First-principles data

At the LAK level, orthorhombic iron disilicide shows a lattice parameter along the a axis of 9.836 Å, a lattice parameter b of 7.733 Å and a cell length c of 7.804 Å. Measurements on it find a = 9.877, b = 7.814, c = 7.83 Å (beta, orthorhombic, Cmce setting, powder XRD, on the paper's own axes).

At the revTPSS level, AlB2-type vanadium diboride (P6/mmm) shows a stiffness matrix element C33 of 518 GPa, a stiffness matrix element C44 of 252 GPa and a stiffness matrix element C66 of 298 GPa.

According to DFT-PBEsol, trigonal manganese bromide (P-3m1) (remark: in its own antiferromagnetic order) has a net magnetization of 0.0 Bohr magnetons per atom.

At the revPBE+D3 level, orthorhombic strontium bismuth oxide Sr2Bi2O5 (Pnma) shows a mean atomic volume of 19 Å³ per atom.

According to hybrid DFT (HSE06), GdScO3 (Pnma) has a static dielectric constant of 25. In the lab, it shows a static permittivity of 23.8 (capacitance at room temperature).

According to hybrid DFT (HSE06), orthorhombic lutetium nickel carbide LuNiC2 (Amm2) has a mean atomic volume of 11 Å³ per atom.

According to r²SCAN0, EuB6 (Pm-3m) has a stiffness matrix element C33 of 456 GPa, a stiffness matrix element C44 of 81.5 GPa and a stiffness matrix element C66 of 81.5 GPa. When it is measured, the C44 is 60 GPa (single crystal, 200 K, ultrasonic).

At the BEEF-vdW level, hexagonal dinickel phosphide (P-62m) shows a spin moment at the Ni site of 0.00 Bohr magnetons.

According to revTPSS, Ti3GeC2 MAX phase (remark: the same as without the splitting, since it is a metal in revTPSS) has a maximum phonon frequency at Γ with the non-analytical term correction of 676 cm-1.

According to DFT-PBE, zinc-blende ZnS (F-43m) has a transverse optical phonon frequency at the Γ point of 260 cm-1. Experiment gives ZnS (F-43m) a zone-centre TO phonon of 282 cm⁻¹ (zincblende).

At the r²SCANh level, mullite-type Bi2Fe4O9 shows a calculated direct gap Eg^dir of 3.02 eV. Measurements on Bi2Fe4O9 (Pbam) find a smallest direct gap of 2.8 eV (film, optical).

At the PBE0 level, rocksalt thulium monotelluride (Fm-3m) (4f in valence) shows a stiffness matrix element C33 of 93.3 GPa, a stiffness matrix element C44 of 19.6 GPa and a stiffness matrix element C66 of 19.6 GPa. In experiments on it, the C44 is 18.6 GPa (single crystal, 300 K).

According to PBE0, Magnéli phase violet tungsten oxide has a mean atomic volume of 13 Å³ per atom. Experiment gives W18O49 (P2/m) a volume of 13.16 Å³/atom (diffraction).

At the HSEsol level, EuTiO3 (Pm-3m) shows an E_form of -3.4 eV per atom.

According to optB88-vdW, cubic strontium nitrate (Pa-3) has an E_form of -1.2 eV per atom. Measurements on Sr(NO3)2 (Pa-3) find a formation enthalpy of -978.2 kJ/mol, or -1.126 eV/atom (298 K).

At the r²SCANh level, hexagonal Hg3AsS4Br (P63mc) shows a calculated band gap Eg of 2.4 eV. Experimentally, it has an optical gap of 2.43 eV (taken as an indirect gap, at room temperature, from a Tauc plot of absorption, on a single crystal).

According to vdW-DF2, Fe2TiO4 (Imma) has an E_form of -2.1 eV per atom. In experiments on Fe2TiO4 (spinel, Fd-3m), the formation enthalpy is -356 kcal/mol (298 K).

At the revPBE level, monoclinic potassium gadolinium fluoride K3GdF6 (P21/c) shows a net magnetization of 0.7 Bohr magnetons per atom.

According to LAK, M'-type yttrium tantalate has an E_form of -3.6 eV per atom. Experimentally, it has a formation enthalpy of -2067 kJ/mol (M' monoclinic, powder, 298 K, oxide melt solution calorimetry with literature oxide enthalpies).

At the HSEsol level, alpha-TeO2 (P41212) shows a lattice parameter along the a axis of 4.785 Å and a cell length c of 7.562 Å. In experiments on it, a = 4.81, c = 7.613 Å (paratellurite, tetragonal).

At the DFT-PBEsol level, Nb2AlC MAX phase (P63/mmc) shows a mean atomic volume of 14 Å³ per atom.

According to DFT-PBEsol, pyrite-type ruthenium(IV) oxide has an E_form of -1.1 eV per atom. Measurements on RuO2 (P42/mnm) find a formation enthalpy of -72 kcal/mol (298 K).

At the PBE+D3 level, tetragonal Mo5Si3 (I4/mcm) shows an E_form of -0.5 eV per atom. Experiment gives it a formation enthalpy of -67 kcal/mol (T1 tetragonal).

At the HSE06+D3 level, beta-alumina (NaAl11O17) shows a stiffness matrix element C33 of 281 GPa, a stiffness matrix element C44 of 38.9 GPa and a stiffness matrix element C66 of 109 GPa. In the lab, it shows a C33 of 245 GPa (beta alumina, single crystal, inelastic neutron scattering), a C44 of 45 GPa (beta alumina, single crystal, optical interferometry) and a C66 of 108 GPa (beta alumina, single crystal, optical interferometry).